Simulation summary

Task: estimate the DFT (PBE) result for Ni<sub>4</sub>As<sub>3</sub>Bi (Pmm2).
Answer: volume 15.9 Å³/atom

Task: estimate the MACE-MPA-0 (machine-learned potential) result for W<sub>2</sub>NbAl<sub>9</sub> (P-1) (remark: doubtful).
Answer: volume 14.7 Å³/atom

Q: What does PBE+D3(BJ) give for rock-salt CdS (Fm-3m)?
A: The volume is 20.0 Å³/atom.
When CdS (F-43m) is measured, the volume is 24.81 Å³/atom (diffraction).

Task: estimate the MACE-MPA-0 (machine-learned potential) result for Bi<sub>2</sub>AlGaO<sub>6</sub> (R3).
Answer: volume 12.1 Å³/atom

Task: estimate the MACE-MPA-0 (machine-learned potential) result for TiIrO<sub>4</sub> (Cmmm) (+1.5% axial strain in the [001] direction).
Answer: volume 11.1 Å³/atom

Q: What does DFT (PBE) give for Mo<sub>2</sub>Co (Fm-3m)?
A: The volume is 15.7 Å³/atom.

Q: What does PET-OMAD-S (machine-learned potential) give for ScAlN<sub>2</sub> (P3m1) (-1.2% axial strain in the [11-20] direction)?
A: The volume is 12.2 Å³/atom.

Task: estimate the DFT (PBEsol) result for HfSnO<sub>4</sub> (R-3m).
Answer: volume 10.8 Å³/atom

Q: What does DFT (PBEsol) give for Ga<sub>2</sub>NP (P3m1)?
A: The volume is 15.5 Å³/atom.

Task: estimate the DFT (PBEsol) result for K<sub>3</sub>NaW<sub>2</sub>O<sub>6</sub> (P-3).
Answer: volume 20.2 Å³/atom

Task: estimate the SevenNet-0 (machine-learned potential) result for Mg<sub>2</sub>Zn<sub>3</sub>O<sub>5</sub> (Cm) (ε<sub>biax</sub> = -1.5% in the (001) plane).
Answer: volume 12.2 Å³/atom

Task: estimate the PET-OMat-S (machine-learned potential) result for PbHf<sub>2</sub>SiO<sub>8</sub> (Pm).
Answer: volume 12.0 Å³/atom

Q: What does PET-OMAD-S (machine-learned potential) give for NiAs-type AlAs (P63/mmc)?
A: The volume is 18.0 Å³/atom.
Experimentally, AlAs (F-43m) has a volume of 22.67 Å³/atom (diffraction).

Q: What does DFT (PBEsol) give for ErCoCuB<sub>2</sub> (I-4m2)?
A: The volume is 11.0 Å³/atom.

Task: estimate the EAM (force field) result for PtNiAgCu<sub>5</sub> (Pmm2) (-0.75% axial strain in the [001] direction).
Answer: volume 12.6 Å³/atom

Task: estimate the optB88-vdW result for rhombohedral double perovskite Ba<sub>2</sub>BiTaO<sub>6</sub> (-1% axial strain in the [0001] direction).
Answer: volume 16.1 Å³/atom